First-principles data

| formula | space group | case | theory | remark | result | measured |
|---|---|---|---|---|---|---|
| SrTa2O6 | C2/m | +1.5% biaxial strain in the (100) plane | DFT-PBEsol | - | calculated direct band gap 3.991 eV | unstrained SrTa2O6 (orthorhombic, Pnma): band gap = 4.4 eV |
| C6H11F6N2P | P21/c | at 2 GPa | DSH | - | calculated direct band gap 8.282 eV | - |
| CuNCO | P21/m | +0.75% biaxial strain in the (001) plane | TPSSh | - | calculated direct band gap 4.098 eV | - |
| Ca6NAsBi2 | Fm-3m | - | TASK | - | calculated direct band gap 1.700 eV | - |
| Cd2Ge2As3P | C2 | - | revPBE0 | - | calculated direct band gap 1.405 eV | - |
| cotunnite HfO2 | - | -1% uniaxial strain along [010] | DFT (r2SCAN) | - | calculated direct band gap 3.823 eV | unstrained HfO2 (phase not stated): smallest direct gap = 5.9 eV |
| ordered GeSe0.5Te0.5 | - | free-standing 2D crystal, +0.75% biaxial strain in its plane | evGW0@PBEsol | - | calculated direct band gap 1.160 eV | - |
| In2Ga2SSe3 | Pm | - | HSE06+D3 | - | calculated direct band gap 1.598 eV; direction-averaged hole mass mh (harmonic mean) 0.380 m₀ | - |
| AlGa3S4I4 | Cm | - | evGW@r2SCAN | - | calculated direct band gap 3.545 eV | - |
| GaAl5As4Sb2 | P3m1 | +3.6% shear strain between [0001] and [1-100] | hybrid DFT (HSE06) | - | calculated direct band gap 0.566 eV; ΔE vs. the undeformed cell 3.208 meV/atom; shear stress τ 1.137 GPa | - |
| RuTeSe | P2/m | - | DFT (r2SCAN) | doubtful: the gap is so narrow that the bands may be crossed or inverted | calculated direct band gap 0.541 eV | - |
| NOClF4 | I4cm | at 1 GPa | DD-PBE0 | - | calculated direct band gap 5.054 eV | - |
| Pb2Zn5S7 | R3m | - | HISS | - | calculated direct band gap 1.349 eV; direction-averaged hole mass mh (harmonic mean) 2.406 m₀ | - |
| Sn3Cl2Br4 | P-3m1 | - | hybrid DFT (HSE06) | - | calculated direct band gap 2.979 eV; median optical transition energy 6.045 eV | - |
| CdAl4Sb4Se | R3m | +1.2% uniaxial strain along [11-20] | hybrid DFT (HSE06) | - | calculated direct band gap 1.505 eV; ΔE vs. the undeformed cell 0.994 meV/atom; stress along the uniaxial loading direction (positive for tension) 0.930 GPa | - |
| BaPbTeO6 | P312 | - | hybrid DFT (HSE06) | - | calculated direct band gap 3.499 eV | - |
| anticotunnite Li2O | - | +1.5% uniaxial strain along [001] | DFT (r2SCAN) | - | calculated direct band gap 6.617 eV | - |
| CuNb13O33 | C2/m | +4.5% biaxial strain in the (100) plane | AM05 | - | calculated direct band gap 1.322 eV | - |
| BaLaPSe | R3m | - | hybrid DFT (HSE06) | - | calculated direct band gap 1.621 eV; direction-averaged hole mass mh (harmonic mean) 0.545 m₀ | - |
| BaSrZr3O8 | Cm | - | DFT (r2SCAN) | - | calculated direct band gap 4.675 eV | - |
| HfSTe | F-43m | - | PBEsol0 | - | calculated direct band gap 0.790 eV | - |
| Na2PdS2 | Cmc21 | - | hybrid DFT (HSE06) | - | calculated direct band gap 2.657 eV | - |
| wurtzite MgSe | P63mc | -0.75% uniaxial strain along [11-20] | DFT-PBEsol | - | calculated direct band gap 2.548 eV | unstrained MgSe (zincblende, F-43m): band gap = 4.0 eV |
| rhombohedral Ba2BiTaO6 | - | - | GW (G0W0 from PBEsol) | - | calculated direct band gap 3.591 eV; median optical transition energy 7.925 eV | Ba2BiTaO6 (R-3): band gap = 3.2 eV (film, 40 nm, optical absorption) |